Computed values

According to r²SCAN+D4, Ag2HgSiSTe3 (Cm) (remark: doubtful: it includes the strain energy of another functional's geometry) has an energy of formation of -0.2 eV/atom.
At the MACE-MPA-0 (machine-learned potential) level, Mn5SeTe4 (I-4m2) (remark: not the ground state) shows a shear modulus (Hill average) of 12.78 GPa, a Young's modulus (Hill average) of 34.53 GPa, an elastic constant C11 of 58.46 GPa, an elastic constant C12 of 22.24 GPa, an elastic constant C13 of 32.98 GPa and an elastic constant C33 of 54.24 GPa.
According to rSCAN, Cs4RbAuO2Te (P4/mmm) (remark: doubtful) has a mean electron mass of 0.91 m_e.
According to AM05, Pt4Cu2InGa (I4/mmm) has a reflectance at 589 nm of 58.25 %, a refractive index at 589 nm of 2.885, an extinction coefficient at 589 nm of 3.542, a refractive index at 193 nm of 1.859 and an extinction coefficient at 193 nm of 1.981.
At the DFT (LDA) level, rhombohedral beta-CuCNS shows a volume of 16 Å³/atom. Experiment gives CuCNS (Pbca) a volume of 16.53 Å³/atom (diffraction).
According to DFT (LDA), Mn4Pt2Pd2CoNi3 (I4mm) has a density of states within about 0.4 eV of the Fermi level of 1.279 states/eV per atom, a spin polarisation near the Fermi level of -3.61 % and a largest spin moment on one atom of 3.412 μB.
According to DFT-r2SCAN, MgAg2SnSe4 (I-42m) (-1.5% equibiaxial strain in (110)) has an energy relative to the unstrained cell of 2.851 meV/atom and a mean in-plane stress, positive in tension of -1.092 GPa.
According to revTPSS, K4Na2SbBi (P-6m2) has a volume of 39 Å³/atom.
According to TM, CrIr2Rh (P4/mmm) has a density of states within about 0.2 eV of the Fermi level of 0.768 states/eV per atom, a mean Fermi velocity of 5.267 10⁵ m/s, a spin polarisation near the Fermi level of 41.42 % and a largest spin moment on one atom of 1.969 μB.
According to TM, LuSiO (R-3m) has a volume of 16 Å³/atom.
At the SevenNet-l3i5 (machine-learned potential) level, LaCdPS (R-3m) (shear strain of +1.8% between the [0001] and [1-100] directions) shows an energy relative to the unstrained cell of 0.564 meV/atom and a shear stress of 0.403 GPa.
At the DFT-r2SCAN level, V2Re2C3 (C2/m) shows an energy of formation of -0.2 eV/atom.
At the DFT-HSE06 level, Ag2SnSiTe4 (P1) shows a theoretical band gap of 0.4 eV.
According to rev-vdW-DF2, Mg2CdI6 (C2/m) has a theoretical band gap of 2.3 eV.
According to DFT-HSE06, SrInCuS2Se (Cmcm) has a theoretical smallest direct gap of 1.252 eV.
At the DFT-PBEsol level, Mg6SnO8 (Fm-3m) shows a shear modulus (Hill average) of 94.90 GPa, a Young's modulus (Hill average) of 230.2 GPa, an elastic constant C11 of 229.2 GPa, an elastic constant C12 of 85.63 GPa and an elastic constant C44 of 114.4 GPa.
At the r²SCAN+D3(BJ) level, C3Cl3BrN2S3 (P21/m) shows a density of 2.240 g/cm³, a mean distance to the nearest neighbour of 1.612 Å, a lattice constant a of 7.001 Å, a lattice constant b of 7.175 Å, a lattice constant c of 10.56 Å and a β of the conventional cell of 104.6 °.
According to AM05, GeCSi6 (Cmm2) has a theoretical band gap of 0.0 eV.
According to MS-B86bl, Ni8In (I4/mmm) (spins alternating (001) planes) (remark: doubtful: it includes the strain energy of another functional's geometry) has an energy relative to the ferromagnetic start of 42.06 meV per Ni atom.
According to HSE06+D3(BJ), W3ZrS6Te2 (Imm2) (uniaxial [001] strain of -2%) has a density of states within about 0.4 eV of the Fermi level of 0.248 states/eV per atom, an energy relative to the unstrained cell of 5.051 meV/atom and a uniaxial stress, positive in tension of -4.239 GPa.
At the DFT-r2SCAN level, Mg2SnO4 (C2/m) shows a density of 4.805 g/cm³, a mean distance to the nearest neighbour of 1.971 Å, a lattice constant a of 10.81 Å, a lattice constant b of 3.169 Å, a lattice constant c of 5.133 Å and a β of the conventional cell of 114.6 °. In experiments on Mg2SnO4 (Fd-3m), the density is 4.74 g/cm³.
According to TASK, HgZn6Se7 (R3m) has a hole mass (harmonic mean over directions) of 0.455 m_e.
According to DFT-r2SCAN, In2Ga2P3As (Pm) (+0.75% equibiaxial strain in (001)) has a volume of 24 Å³/atom.
At the DFT (LDA) level, SbAs3Se6 (P21/m) (uniaxial [100] strain of +1.6%) shows a theoretical smallest direct gap of 0.630 eV.
According to r²SCANh, SbNO (I212121) (uniaxial [001] strain of -3%) has a theoretical smallest direct gap of 2.755 eV.
At the PBEsol+D3 level, Ca3Ga2O6 (I4/mmm) (uniaxial [100] strain of -2%) shows a theoretical band gap of 1.5 eV.
According to mTASK, C20H12Br2N4O4 (Cc) has a theoretical band gap of 1.9 eV.
At the DFT-PBEsol level, Fe3GaN (Cmcm) shows a density of states within about 0.2 eV of the Fermi level of 0.837 states/eV per atom, a spin polarisation near the Fermi level of -54.02 % and a largest spin moment on one atom of 1.811 μB.
At the DFT-r2SCAN level, Hf2V3Rh (R-3m) shows a theoretical band gap of 0.0 eV.
At the DFT-HSE06 level, BaSi7P10 (P1) (-1.6% equibiaxial strain in (001)) shows a theoretical smallest direct gap of 1.467 eV, an energy relative to the unstrained cell of 4.905 meV/atom and a mean in-plane stress, positive in tension of -2.441 GPa.
At the DFT-HSE06 level, Ti2PtNiCu2Al2 (P-4m2) shows a lowest optical phonon at the zone centre (negative if imaginary) of 80.52 cm⁻¹.
According to DFT-HSE06, Sc2VPO8 (I-4m2) (external pressure of 1.5 GPa) has a change in volume of -0.917 %.